Simulation summary

Formula & Space group & Case & Method & Remark & Result & measured \\
\hline
CrN (chromium nitride) & I4/mmm, no. 139 & -1.2% biaxial strain in the (100) plane & MACE-MPA-0 (machine-learned potential) & - & E$_{strained}$ − E$_{unstrained}$ 1.415 meV per atom; average in-plane stress (σ$_{xx}$ + σ$_{yy}$)/2 (tensile > 0) -2.300 GPa & - \\
In$_{2}$GaAlS$_{5}$O & Cm, no. 8 & -2.4% uniaxial strain along [010] & r2SCAN & - & maximum first-shell S–neighbour separation r$_{max}$ 2.808 Å; mean transverse normal strain 0.571 % & - \\
MnCoNi2 & Pmmm & - & MEAM (force field) & - & polycrystalline shear modulus in the Voigt-Reuss-Hill approximation 72.25 GPa; VRH Young's modulus 191.4 GPa; highest zone-center phonon frequency of the computed cell 291.6 cm-1 & - \\
Ga2TeSe & P63mc & +3% biaxial strain in the (0001) plane, other dimensions held & PBE0@PBE & doubtful: the step to a band edge, which was taken from another method's bands, may not hold here & calculated minimum direct band gap 0.792 eV & GaTe0.5Se0.5 (alloy, monoclinic, C2/m): band gap 1.8 eV (nanostructure, photoluminescence) \\
PdNi$_{3}$ & R$\bar{3}$m, no. 166 & - & PBEsol & - & N(E) within ~0.2 eV of E$_{F}$ 1.631 states/eV per atom; avg. Fermi velocity v$_{F}$ 2.567 10⁵ m/s; spin polarization ratio near the Fermi energy -76.49 %; maximum site-projected spin moment 0.707 μB & - \\
BaSrZr2O6 & Amm2 & - & AM05 & - & calculated minimum direct band gap 3.505 eV & - \\
Eu3GaO & Pm-3m & -1.5% uniaxial strain along [111] & PBE & - & magnetic moment 4.22 μB/atom & - \\
CdHgS2 & P3m1 & -3.6% biaxial strain in the (10-10) plane & PBEsol & - & V/N 24.4 Å3/atom & - \\
VCoSi & F$\bar{4}$3m, no. 216 & - & PBEsol & - & conduction-band effective mass 0.33 m_0 & - \\
α-tin monoxide & - & -0.8% biaxial strain in the (001) plane & PBE+D2 & - & calculated E$_{g}$ 0.00 eV & unstrained SnO (P4/nmm): band gap 0.7 eV (indirect, optical absorption) \\
CrSSe & P3m1, no. 156 & -4.5% biaxial strain in the (0001) plane, other dimensions held & rev-vdW-DF2 & - & N(E) within ~0.2 eV of E$_{F}$ 0.671 states/eV per atom; avg. Fermi velocity v$_{F}$ 2.954 10⁵ m/s; spin polarization ratio near the Fermi energy 66.59 %; maximum site-projected spin moment 2.200 μB; E$_{strained}$ − E$_{unstrained}$ 42.30 meV per atom; average in-plane stress (σ$_{xx}$ + σ$_{yy}$)/2 (tensile > 0) -8.507 GPa & - \\
In$_{3}$Ga$_{4}$As$_{7}$ & R3m, no. 160 & - & PBEsol & - & calculated density 5.430 g/cc; average nearest-neighbor distance ⟨d$_{NN}$⟩ 2.498 Å; lattice parameter a 4.134 Å; unit cell dimension c 71.14 Å; average of the 4 shortest interatomic distances from the As site 2.536 Å & - \\